First-principles data

Crystal & Space group & System & observed & Theory & Remark & Result \\
\hline
(1 0 0) BiInSe3 surface & Pnma, #62 & 14.7 Å thick film & - & HSE & - & mean nearest-neighbor separation 2.677 Å; extent of the slab's atomic coordinates along the surface normal 19.38 Å; separation of the closest pair of atoms 2.605 Å \\
Ga4PAs3 & P3m1, #156 & P_Ga^0 (site 6 of 8), 48-atom supercell & Ga4PAs3 (alloy, F-43m): band gap = 1.72 eV (film, photoluminescence) & HSE & - & theoretical widest DOS gap near the Fermi level E_F 0.324 eV; theoretical energy gap between occupied and unoccupied states 0.324 eV; net μ_spin per cell 0.000 Bohr magnetons; maximum atom-resolved spin moment 0.000 Bohr magnetons \\
(1 0 0) Na2TlPS4 surface & I-42m, #121 & 7.0 Å thick film & - & HSE & - & theoretical direct band gap 3.376 eV \\
Co3Ni5 & Pmm2, #25 & Va_Co^0 (site 1 of 3), 32-site supercell, μ_Co at the Co-rich limit & - & MACE-MPA-0 (machine-learned potential) & - & ΔE_f 1.64 eV \\
Sb2AsTe2 & C2/m & - & - & rev-vdW-DF2 & - & DOS within ~0.4 eV of E_F 0.309 states/eV per atom \\
FePt2Au & P4/mmm, #123 & - & - & PET-OMat-S (machine-learned potential) & - & wavenumber of the lowest-lying optical phonon at the Brillouin zone centre (negative if imaginary) 65.46 cm-1 \\
Ca2Au6Sb & P-3m1 & (10-10) surface, 11.0 Å film & - & r²SCAN & - & vacuum work function 3.81 eV \\
Mg2CuGa8 & Cmmm, #65 & Al_Ga (site 2 of 3), substitution level 1/24 & - & HSE & - & substitution energy E_sub 0.05 eV \\
Hf2S & P63/mmc & Te substituting for S, 1 in 8 & - & r²SCAN & - & a-axis lattice constant 3.399 Å; unit-cell parameter c 11.87 Å; ⟨d⟩ from the doped site to its 6 NNs 2.781 Å; per-atom volume change ΔV/V_0 2.825 % \\
(1 1 0) RhPtNi2 surface & P4mm, #99 & 7.5 Å thick film & - & mBEEF & - & theoretical band gap 0.00 eV \\
Ca2MgRh2 & P4/mbm & (100) surface, 13.9 Å film & - & r²SCAN & - & E_surf 1.13 J m⁻² \\
Bi2TeSe2 & Cm, #8 & - & Bi2TeSe2 (alloy, R-3m): band gap = 0.25 eV (ARPES at 10-80 K) & rVV10 & doubtful: the gap is so narrow that the bands may be crossed or inverted & theoretical band gap 0.09 eV \\
Mg4TeS3O16 & P-43m, #215 & - & - & SCAN0 & - & median optical transition energy 15.45 eV \\
WCrMn4 & F-43m, #216 & Re_W, substitution level 1/4 & - & GGA-PBEsol & - & DOS within ~0.4 eV of E_F 1.289 states/eV per atom \\
Ti2Ir2Au & P4/mbm, #127 & Au_Ir^0, 30-atom host supercell, chemical potentials taken from the elemental phases & - & SevenNet-l3i5 (machine-learned potential) & - & ΔE_f 0.78 eV \\
ZnIn2 & Fm-3m & Ag substituting for In, 1 in 16 & - & GGA-PBEsol & doubtful & DOS within ~0.4 eV of E_F 0.372 states/eV per atom \\
ZrNiAuAl & P-6m2, #187 & Va_Zr^0 (8-fold site), 32-atom supercell & - & GGA-PBEsol & - & DOS within ~0.4 eV of E_F 0.527 states/eV per atom \\
hafnium indium carbide & R3m, #160 & - & - & r2SCAN+SOC & doubtful: it includes the strain energy of another functional's geometry & formation energy -0.82 eV atom⁻¹ \\
fluorite-type platinum dialuminide & Fm-3m, #225 & Fe_Pt, substitution level 1/16 & - & r2SCAN+rVV10 & - & substitution energy E_sub 3.16 eV \\
CoNiZnGe & F-43m, #216 & Ge_Ni^0, 32-atom supercell & - & r2SCAN+rVV10 & - & DOS within ~0.4 eV of E_F 0.381 states/eV per atom; electron spin polarization in an energy window around E_F -26.76 %; net μ_spin per cell 11.74 Bohr magnetons; maximum atom-resolved spin moment 1.327 Bohr magnetons \\
rock-salt ScSe & Fm-3m & (110) surface, 9.5 Å film & - & DFT-LDA & - & vacuum work function 3.36 eV \\
(0 1 0) V2CuGa surface & P2_1/m, #11 & 6.2 Å thick film & - & r²SCAN & - & mean nearest-neighbor separation 2.464 Å; extent of the slab's atomic coordinates along the surface normal 4.765 Å; separation of the closest pair of atoms 2.438 Å \\
B2NP & Pmn2_1, #31 & - & - & PET-MAD-S 1.6 (machine-learned potential) & - & Debye temperature derived from elastic moduli 1236 K \\
(11-20) Al2PSb surface & R3m, #160 & 6.2 Å thick film & - & BEEF-vdW & - & electron affinity (EA) 5.08 eV \\